DFT results

Crystal & Space group & Case & Functional & Remark & Result & measured \\
\hline
trigonal NbPt3S8 & P-3m1 & (0001) in-plane biaxial strain of +1.2% & HSE06+D3(BJ) & - & electronic density of states near the Fermi level (within about 0.4 eV) 0.139 states/eV per atom & - \\
hexagonal WPt3 & P63/mmc & - & PET-OMat-S (machine-learned potential) & - & cell volume per atom 15.6 Å³/atom & - \\
orthorhombic perovskite MgTiO3 & - & - & SG4 & - & cell volume per atom 9.8 Å³/atom & MgTiO3 (R-3): volume 10.25 Å³/atom (diffraction) \\
tetragonal Pt2Ni2Ru3Rh & I4mm & - & SevenNet-0 (machine-learned potential) & - & heat of formation 0.09 eV per atom & - \\
monoclinic Na4Y2ScInS8 & C2/m & (100) in-plane biaxial strain of +1% & DFT-PBEsol & - & strong-absorption onset (α = 10 μm⁻¹) 2.550 eV; spectral reflectance at 589 nm 24.18 %; n(589 nm) 2.932; 589 nm extinction coefficient 0.083; n(193 nm) 1.998; 193 nm extinction coefficient 1.779 & - \\
tetragonal UCuP2 & I4/mmm & (001) in-plane biaxial strain of +4.5% & DFT-HSE06 & - & calculated bandgap energy 0.00 eV & - \\
Zn2SiO4 & I-42d & at 7.5 GPa & DFT-HSE06 & - & calculated E_g (direct) 4.951 eV & Zn2SiO4 (willemite, R-3) at ambient pressure: band gap 5.4 eV \\
cubic Ag7Pb & Fm-3m & - & DFT-PBEsol & - & heat of formation 0.06 eV per atom & - \\
cubic Xe & Im-3m & - & GW (G₀W₀@LDA) & - & calculated E_g (direct) 9.436 eV & Xe (Fm-3m): band gap 9.3 eV (exciton series limit in absorption and reflection) \\
tetragonal MgCu2GeSe4 & I-4 & - & DFT-PBEsol & - & cell volume per atom 22.4 Å³/atom & - \\
rhombohedral YZr2Rh4Zn & R-3m & - & DFT-r2SCAN & - & cell volume per atom 17.1 Å³/atom & - \\
FePt3 & I4/mmm & -1.5% biaxial strain in the (001) plane & HSE12s & - & electronic density of states near the Fermi level (within about 0.2 eV) 0.542 states/eV per atom; spin polarization P close to the Fermi level -37.63 %; maximum atom-resolved spin moment 3.905 μ_B & unstrained FePt3 (Cu3Au type, Pm-3m): ordered moment 3.3 μB (for Fe, atomically ordered, neutron diffraction) \\
CuIrNi2Al4 & Pmm2 & - & DFT (LDA) & - & electronic density of states near the Fermi level (within about 0.2 eV) 0.289 states/eV per atom & - \\
hexagonal CaCdPH & P63mc & (0001) in-plane biaxial strain of +1% & TASK & - & direction-averaged hole mass m_h (harmonic mean) 0.786 m0 & - \\
hexagonal Sc5Ge3 & P63/mcm & uniaxially strained by +0.8% along [1-100] & r2SCAN+rVV10 & - & electronic density of states near the Fermi level (within about 0.4 eV) 0.576 states/eV per atom; energy difference ΔE with respect to the unstrained lattice 0.764 meV/atom; applied uniaxial stress (σ > 0 for tension) 1.550 GPa & - \\
hexagonal HfAuZn4 & P6/mmm & - & PBEsol+SOC & - & electronic density of states near the Fermi level (within about 0.2 eV) 0.365 states/eV per atom & - \\
tetragonal Hf2Ti2MoIr3 & I-4m2 & - & LAK & doubtful: the average over energy may be far from the value at the Fermi level itself, and can even change the other way & electronic density of states near the Fermi level (within about 0.2 eV) 0.415 states/eV per atom & - \\
tetragonal ScPd6Sb & P4/mmm & - & SevenNet-l3i5 (machine-learned potential) & without LO-TO splitting & maximum zone-center phonon frequency (no LO-TO splitting) 222 cm-1 & - \\
orthorhombic AsSe & Cmc21 & at 4.5 GPa & HSE06+D3(BJ) & - & calculated bandgap energy 0.00 eV & AsSe (amorphous) at ambient pressure: optical gap 1.55 eV (298 K, glass; edge at 15% transmission, 0.178 cm thick (absorption about 8 cm-1), optical transmission) \\
tetragonal AuAlS2 & P42/m & - & DFT-r2SCAN & - & conduction-band effective mass 0.57 m0 & - \\
trigonal RuCo3Ni4Ge4 & P3m1 & - & DFT-r2SCAN & - & cell volume per atom 11.9 Å³/atom & - \\
orthorhombic Pt6FeCo5 & Immm & using the Mn6FeCo5 cell parameters & DFT-PBEsol & - & mean NN distance 2.414 angstrom; mean distance between the platinum site and the 8 closest atoms 2.427 angstrom & - \\
monoclinic Cd4GeSiO8 & P2/m & using the Cd4SnSiO8 cell parameters & DFT-r2SCAN & - & conduction-band effective mass 0.18 m0 & - \\
Ni3Au2AgSn2 & Amm2 & - & DFT-PBEsol & - & cell volume per atom 15.5 Å³/atom & - \\
Ta6PdGa & Pm-3 & - & PET-OMat-S (machine-learned potential) & without LO-TO splitting & maximum zone-center phonon frequency (no LO-TO splitting) 231 cm-1 & - \\
monoclinic Fe3Au8 & C2/m & spin-polarized, FM & r2SCAN+rVV10 & doubtful: the average over energy may be far from the value at the Fermi level itself, and can even change the other way & electronic density of states near the Fermi level (within about 0.4 eV) 0.516 states/eV per atom & - \\
rhombohedral LiTiPb2O6 & R3 & uniaxially strained by -3% along [1-100] & DFT-r2SCAN & - & cell length c 14.81 angstrom; D_calc 7.524 g/cm³; mean NN distance 2.007 angstrom; distance from lead to the closest atom in its first coordination shell 2.123 angstrom; maximum distance from Pb to its first-shell neighbors 2.370 angstrom; avg. transverse strain ε_T 1.025 % & - \\
CaAs & P-62m & - & DFT-HSE06 & - & calculated E_g (direct) 1.589 eV & - \\
orthorhombic Ba2AgAuIn & Pmmn & - & DFT-r2SCAN & - & D_calc 7.404 g/cm³; mean NN distance 3.143 angstrom; a-axis length 4.833 angstrom; length of lattice vector b 9.860 angstrom; cell length c 6.536 angstrom & - \\
triclinic C6H12Se2 & P-1 & at 2 GPa & r2SCAN+D3(BJ) & doubtful & direction-averaged hole mass m_h (harmonic mean) 3.311 m0 & - \\
tetragonal Ru2Cu7Al3 & I-4m2 & (001) in-plane biaxial strain of +1% & DFT-PBEsol & - & magnetic moment 0.03 μB per atom & - \\
orthorhombic CoPt6Mn5 & Cmmm & - & DFT-r2SCAN & doubtful: it includes the strain energy of another functional's geometry & heat of formation -0.55 eV per atom & - \\